Computed values

[r²SCAN] α-titanium: volume = 17 Å³ per atom; vs measured: volume = 17.66 Å³/atom (diffraction)
[rev-vdW-DF2] HfTiC (R3m): calculated band gap = 0.0 eV
[PET-OMAD-S (machine-learned potential)] β-copper monoiodide (P6₃mc): shear modulus (Hill average) = 15.49 GPa, Young's modulus (Hill average) = 42.00 GPa, elastic constant C11 = 68.89 GPa, elastic constant C12 = 39.16 GPa, elastic constant C13 = 34.52 GPa, elastic constant C33 = 82.76 GPa
[LDA] Pb3 S1 Te2 (P3̄m1): calculated band gap = 0.4 eV
[PBEsol] ordered Mg₀.₅Zn₀.₅O (R3m), +0.75% uniaxial strain along [11-20]: volume = 12 Å³ per atom
[r²SCAN] Al1 Ge1 Ti3 (Pm3̄m): density of states within about 0.2 eV of the Fermi level = 0.874 states/eV per atom, shear modulus (Hill average) = 42.92 GPa, Young's modulus (Hill average) = 112.2 GPa, elastic constant C11 = 267.5 GPa, elastic constant C12 = 11.11 GPa, elastic constant C44 = 16.18 GPa
[LDA] Sr2NCl (R-3m) (remark: without LO-TO splitting): highest zone-center phonon = 402 cm⁻¹
[r²SCAN] Pt1 Si1 W1 (F4̄3m): volume = 17 Å³ per atom